Simulation summary

With G0W0@HSE06, we obtain for SmK3As2S8 (space group #15) (using the r2SCAN-rVV10 relaxed structure) (remark: 4f levels left out) a calculated least direct gap of 3.98 eV. When it is measured, the band gap is 2.2 eV (UV/vis/NIR spectroscopy).
Calculations on Ba2YCu4O8 (space group Cmmm) with revPBE yield a lattice constant a of 3.914 Å, a lattice constant b of 27.959 Å and a lattice constant c of 3.908 Å. Measurements on Ba2YCu4O8 (Cmmm) find a = 3.869 Å (powder XRD, on the paper's own axes).
Calculations on B6O (space group #166) with revPBE yield a lattice constant a of 5.416 Å and a lattice constant c of 12.387 Å. When it is measured, a = 5.37, c = 12.31 Å (rhombohedral, hexagonal axes).
With HSE06, we obtain for 1T-PtS2 (remark: it relaxed far from the starting structure) a calculated band gap of 2.31 eV. As measured, it has a band gap of 0.95 eV.
Calculations on TaTl3S4 (space group #217) with r2SCAN0 yield a volume of 29.1 Å³/atom. In the lab, it shows a volume of 28.20 Å³/atom (diffraction).
With HSE06, we obtain for zinc-blende HgTe an isotropic shear modulus of 15.6 GPa, an isotropic Young's modulus of 41.5 GPa, an isotropic Poisson's ratio of 0.329, an elastic constant C11 of 52.6 GPa, an elastic constant C12 of 34.5 GPa and an elastic constant C13 of 34.5 GPa. In experiments on it, the shear modulus is 14.7 GPa, the Young's modulus is 39.4 GPa (290 K, Hill average from single-crystal stiffnesses), the Poisson's ratio is 0.344 (isotropic average of measured elastic constants), the C11 is 54.8 GPa (zincblende, 290 K) and the C12 is 38.1 GPa (zincblende, 290 K).
With QSGW with the vertex, we obtain for scheelite-type WPbO4 (with r2SCAN cell and atomic positions) a calculated band gap of 5.56 eV. As measured, it has an optical gap of 4.2 eV (room-temperature reflectance maximum).
With PET-MAD, Reuss's bound at 300 K, on a structure that the potential relaxed and DFT didn't, we obtain for skutterudite Ru4LaP12 a bulk modulus of 126 GPa. Experimentally, it has a bulk modulus of 172 GPa (powder, high-pressure synchrotron XRD).
With PBE, we obtain for pyrite-type MnTe2 (remark: in its own antiferromagnetic order) a net moment of 0.00 μB/atom.
With PBE, we obtain for ZnGd2BaO5 (space group #62) an energy of formation of -2.81 eV/atom.
With PBEsol, we obtain for orthorhombic I a lattice constant a of 7.506 Å, a lattice constant b of 4.389 Å and a lattice constant c of 9.630 Å. In experiments on it, a = 7.159, b = 4.691, c = 9.801 Å (100 K, diffraction, on the paper's own axes).
With vdW-DF2, we obtain for Cs2SnI6 (space group Fm-3m) an energy of formation of -0.96 eV/atom.
With r2SCAN+D4, we obtain for Ruddlesden-Popper TiSr2O4 (space group #139) a static permittivity of 55.2. When it is measured, the static permittivity is 37 (ceramic, microwave frequency).
Calculations on Si2ON2 (space group #36) with AM05 yield a calculated least direct gap of 5.09 eV.
With vdW-DF2, we obtain for NaBrO3 (space group #198) a calculated least direct gap of 4.02 eV.
With vdW-DF2, we obtain for laurite (RuS2) a volume of 16.6 Å³/atom. When it is measured, the volume is 14.72 Å³/atom (diffraction).